We ran HSE06 on monoclinic CoIrGeSi3 [Cm, #8] and found that its theoretical band gap is 0.00 eV.
We ran HSE06 on rhombohedral UPt [R-3m, #166] and found that its theoretical band gap is 0.00 eV. Measurements on UPt (phase not stated) find a band gap of 0 eV (a metal, no gap).
We ran PBEsol+DMFT on CsLi3Nb4S12 [Im-3] and found that its theoretical band gap is 0.00 eV.
We ran GW (G0W0@r2SCAN) on the (100) surface of ZrTiO4 [P-421m] (7.1 Å film) and found that its theoretical band gap is 5.14 eV. Experimentally, bulk ZrTiO4 (alloy, Pbcn) has a band gap of 3.65 eV (diffuse reflectance at room temperature).
When the cubic MgRhSb(110) surface [F-43m, #216] (13.1 Å thick film) is calculated with HSE06, the theoretical band gap is 0.00 eV.
When the monoclinic Ti5MnIr6(001) surface [P2/m, #10] (19.8 Å thick film) is calculated with r²SCAN (remark: not the ground state), the theoretical band gap is 0.00 eV.
We ran r2SCAN+D3(BJ) on AlGa2S3 [Cm] and found that its theoretical band gap is 2.19 eV.
We ran WC on tetragonal CaMg4Ge3 [P4/mmm, #123] and found that its theoretical band gap is 0.00 eV.